Calculated properties

| compound | space group | method | remark | result | expt. |
|---|---|---|---|---|---|
| As₂Ga₃InSb₂ | R3m | PET-MAD-S 1.6 (machine-learned potential) | - | formation energy -0.3 eV/atom | - |
| MgCd2HgSe4 | P3m1 | r2SCAN+D3(BJ) | - | calculated smallest direct gap 0.743 eV | - |
| ZrNbAlC | P-6m2 | r²SCAN | - | resistivity from phonons at 300 K (in the basal plane) 34.05 μΩ cm; resistivity from phonons at 300 K (along c) 60.05 μΩ cm; electron-phonon coupling constant λ 0.385; electrons' mean free path at 300 K 6.116 nm | - |
| titanium orthosilicate (TiSiO₄) | Cmmm | WC | - | electron effective mass 0.83 m_e | - |
| Br₅CsMgRb₂ | Immm | PET-MAD-S 1.6+D3(BJ) (machine-learned potential) | - | shear modulus (Hill average) 8.24 GPa; Young's modulus (Hill average) 21.33 GPa; Poisson's ratio (Hill average) 0.295; longitudinal speed of sound in a polycrystal 2.767 km/s; transverse speed of sound in a polycrystal 1.492 km/s; elastic Debye temperature 149.8 K | - |
| Al₃Ga₂InP₆ | P3m1 | GFN1-xTB (tight binding) | - | bulk modulus 71 GPa | - |
| AgAsGa₂Te₂ | I4̄m2 | r²SCAN | - | calculated smallest direct gap 0.214 eV | - |
| Ge5C | I-4m2 | GGA-PBEsol | doubtful | resistivity at 300 K 54 μΩ cm | - |
| quartz (silica) | P3₂21 | LDA | - | volume 12 Å³/atom | volume = 12.56 Å³/atom (diffraction) |
| Sr2IrCd | Cm | MACE-MPA-0 (machine-learned potential) | - | volume 36 Å³/atom | - |
| PbSSeSn | R3m | GGA-PBEsol | - | calculated band gap 0.2 eV | - |
| LaP₂Zn₂ | I4/mmm | HSE06 | - | volume 19 Å³/atom | - |